Cu₄Ni₂PtCo (space group I4mm) by DFT-PBEsol -> bulk modulus B0 203 GPa
CsHgCl3 (space group Pm-3m), on the lattice of CsPbCl3 by DFT-r2SCAN (remark: doubtful: a control may not isolate what it is meant to, or may not be quite as described) -> C44 8.44 GPa
GaIn₄P₄Sb (space group Imm2) by DFT-HSE06 -> calculated band gap Eg 0.77 eV
Au₅Ta (space group P4/mmm), -1.5% [100] uniaxial strain by DFT-PBEsol -> density of states within about 0.2 eV of the Fermi energy 0.461 states/eV per atom, strain-induced change in total energy 1.196 meV per atom, tension-positive uniaxial stress -1.421 GPa
CuCNS (space group P63mc) by SevenNet-0 (machine-learned potential) -> atomic volume 17.5 Å3/atom; vs expt.: CuCNS (Pbca): volume 16.53 Å³/atom (diffraction)
GaW₃C₂ (space group P6₃/mmc) by PET-OMat-S (machine-learned potential) -> atomic volume 12.6 Å3/atom
GaAl₃Ge₄Se₄ (space group R3̄m) by rVV10 -> atomic volume 25.4 Å3/atom
Au₃PdLiC₆N₆ (space group P312) by PBEsol+DMFT -> maximum dynamically screened moment of a d shell in the paramagnetic state 1.354 Bohr magnetons, largest instantaneous d-electron local moment 1.543 Bohr magnetons